Computed values

Within r2SCAN meta-GGA, Ga3N2 [P-4m2] (no spin) is found to have a D$_{calc}$ of 6.05 g/cm3, a cohesive energy (E$_{coh}$) of 4.11 eV per atom and a density of states at the Fermi level of 0.04 per eV per atom.
NaAl$_{22}$As$_{13}$Te$_{14}$ [F$\bar{4}$3m, No. 216] was studied in HSE06 hybrid DFT, where its theoretical E$_{g}$ (direct) equals 1.86 eV, its theoretical E$_{gap}$ with SO coupling equals 1.65 eV, its D$_{calc}$ equals 4.18 g/cm3 and its decomposition energy (negative if stable) equals 42 meV atom⁻¹.
MnPoO$_{3}$ [Pnma, No. 62] was studied in r2SCAN+U, where its theoretical E$_{g}$ (direct) equals 2.65 eV and its theoretical E$_{gap}$ with SO coupling equals 1.95 eV.
SrMgHf$_{2}$O$_{6}$ [P4$_{2}$/nmc, No. 137] (non-spin-polarized) was studied in r2SCAN+U, where its D$_{calc}$ equals 7.54 g/cm3.
PdGa$_{2}$Se$_{4}$ [C2/m, No. 12] was studied in r2SCAN+rVV10, where its heat of formation equals -0.6 eV per atom.
Within r2SCAN meta-GGA, CaSiO$_{2}$ [P2$_{1}$/m, No. 11] is found to have a volume of 15 A^3/atom.
Within r2SCAN meta-GGA, Nb3Mn3Si2B [P-62m] is found to have a bulk elastic modulus of 128 GPa.
Sc$_{2}$Co$_{2}$Ru$_{2}$SnSb [P4mm, No. 99] was studied in r2SCAN meta-GGA, where its volume equals 15 A^3/atom.
Within r2SCAN meta-GGA, GeTcO$_{4}$ [P2/c, No. 13] is found to have a volume of 10 A^3/atom.
Cu$_{10}$In$_{4}$Ga$_{5}$AlS$_{20}$ [I$\bar{4}$, No. 82] was studied in a photovoltaic cell's simulation (drift-diffusion, with HSE06's gap and AMSET on r2SCAN's bands), where its optical-to-electrical conversion efficiency under 638 nm laser irradiation equals 54.9 %, its fill factor under 638 nm laser illumination equals 81 %, its J$_{sc}$/P$_{in}$ (638 nm laser) equals 502 mA/W and its Voc (638 nm laser) equals 1.35 V.
Within r2SCAN meta-GGA, the (001) surface of NaTh2AgSb2O2 [P-4m2] is found to have a surface energy of 0.7 J m-2.
Within r2SCAN+rVV10, CuInGe$_{2}$P$_{4}$ [Pmn2$_{1}$, No. 31] is found to have a volume of 20 A^3/atom.
Al$_{2}$(P$_{2}$O$_{6}$)(O$_{2}$) [P$\bar{1}$, No. 2] was studied in r2SCAN meta-GGA, where its volume equals 14 A^3/atom. When Al2(P2O6)(O2) (P3121) is measured, the volume is 12.89 Å³/atom (diffraction).
ramsdellite TiO$_{2}$ [Pnma, No. 62] was studied in r2SCAN meta-GGA, where its bulk elastic modulus equals 89 GPa. Experimentally, it has a bulk modulus of 309 GPa (quasi-hydrostatic compression in a laser-heated diamond anvil cell).
Within r2SCAN meta-GGA, the (102) facet of V$_{2}$P [Amm2, No. 38] is found to have a surface energy of 1.9 J m-2.
LaAlO$_{3}$ [C2/c, No. 15] was studied in an optimally tuned hybrid (PBE-based), where its SR exact-exchange weight from optimal tuning equals 29.6 % and its spread Ω of the Wannier function used in the optimal tuning equals 1.07 Å².